{"formula": "ScCu₂", "sg": "P6/mmm, no. 191", "case": "fixed ScZn₂ cell", "xc": "GGA-PBEsol", "computed band gap [eV]": 0.0}
{"formula": "Nb2HgCl6", "sg": "C2/m", "xc": "rVV10", "formation energy [eV per atom]": -1.2}
{"formula": "ordered HgSe₀.₇₅Te₀.₂₅", "sg": "R3m, no. 160", "xc": "PET-OMat-S (machine-learned potential)", "formation energy [eV per atom]": -0.2}
{"formula": "Ag4AuSn", "sg": "C2", "xc": "r²SCAN", "density [g/cm³]": 11.33, "mean distance to the nearest neighbour [Å]": 2.910, "lattice constant a [Å]": 8.990, "lattice constant b [Å]": 5.032, "lattice constant c [Å]": 5.660, "β of the conventional cell [°]": 121.2}
{"formula": "Ba₄LaNd₃N₄", "sg": "I4mm, no. 107", "xc": "HSE12", "density of states within about 0.4 eV of the Fermi level [states/eV per atom]": 0.469, "spin polarisation near the Fermi level [%]": 34.64, "largest spin moment on one atom [μB]": 2.986}
{"formula": "Zr3HfTi2Ge2Si", "sg": "Amm2", "xc": "HSE", "volume [Å³ per atom]": 18}
{"formula": "akimotoite (MgSiO₃)", "sg": "R3̄, no. 148", "case": "uniaxial strain ε = -0.75% along [11̄00]", "experiment": "unstrained MgSiO3 (R-3): volume 8.75 Å³/atom (diffraction)", "xc": "rigid-ion Morse (force field)", "volume [Å³ per atom]": 9}
{"formula": "VGa", "sg": "Cmcm, no. 63", "xc": "LDA", "density of states within about 0.2 eV of the Fermi level [states/eV per atom]": 0.569, "mean Fermi velocity [10⁵ m/s]": 2.767}
{"formula": "ZrTiAg", "sg": "P4/mmm, no. 123", "case": "fixed ZrTiCu cell", "xc": "r2SCAN-L", "density of states within about 0.2 eV of the Fermi level [states/eV per atom]": 0.549}
{"formula": "Mn₂PdGe", "sg": "P4/mmm, no. 123", "xc": "PBEsol+DMFT", "largest lasting moment of a d shell in the paramagnet [μB]": 3.575, "largest instantaneous moment of a d shell [μB]": 3.718}
{"formula": "D022 TaNi₃", "sg": "I4/mmm, no. 139", "case": "(001) biaxial strain, ε = -1.2%", "xc": "r²SCAN", "remark": "without LO-TO splitting", "highest zone-center phonon frequency [cm⁻¹]": 265}
{"formula": "Mg₂Hg₂ZnS₅", "sg": "R3m, no. 160", "case": "(112̄0) biaxial strain, ε = -1.5%", "xc": "r²SCAN", "energy relative to the unstrained cell [meV/atom]": 3.085, "mean in-plane stress, positive in tension [GPa]": -1.403}
{"formula": "PtCd5", "sg": "Cmmm", "xc": "mBEEF", "density of states within about 0.2 eV of the Fermi level [states/eV per atom]": 0.281}
{"formula": "Hf4Au4InGa3", "sg": "P-43m", "case": "at 2 GPa", "xc": "HSE", "remark": "without LO-TO splitting", "highest zone-center phonon frequency [cm⁻¹]": 199}
{"formula": "Pt2P3N", "sg": "P21", "case": "-4.5% uniaxial strain along [010], other dimensions held", "xc": "HSE", "computed band gap [eV]": 0.8}
{"formula": "In₂Al₂N₃As", "sg": "C2, no. 5", "xc": "HSE", "computed smallest direct gap [eV]": 0.913}
{"formula": "Li2B2STe2Se", "sg": "C2", "xc": "PET-MAD-S 1.6 (machine-learned potential)", "bulk modulus [GPa]": 47}
{"formula": "MoAl", "sg": "Fd3̄m, no. 227", "xc": "HSEsol", "computed band gap [eV]": 0.0}
{"formula": "Al3As2Sb", "sg": "P3m1", "xc": "LDA", "volume [Å³ per atom]": 24}
{"formula": "SrCaAuBi", "sg": "F-43m", "xc": "BEEF-vdW", "formation energy [eV per atom]": -0.9}
{"formula": "Ba₂SrLu₄O₉", "sg": "R3, no. 146", "xc": "GGA-PBEsol", "hole mass (harmonic mean over directions) [m_e]": 1.086, "shear modulus (Hill average) [GPa]": 56.84, "Young's modulus (Hill average) [GPa]": 147.8, "elastic constant C11 [GPa]": 213.5, "elastic constant C12 [GPa]": 95.06, "elastic constant C13 [GPa]": 64.73}
{"formula": "VTi2SiC4", "sg": "P3m1", "case": "-1.5% uniaxial strain along [11-20]", "xc": "HSE12s", "volume [Å³ per atom]": 12}
{"formula": "Nb₂Ag", "sg": "I4/mmm, no. 139", "xc": "BEEF-vdW", "remark": "without LO-TO splitting", "highest zone-center phonon frequency [cm⁻¹]": 220}
{"formula": "HfZr₂S₃Te₃", "sg": "Cm, no. 8", "xc": "HSE06+D3(BJ)", "volume [Å³ per atom]": 25}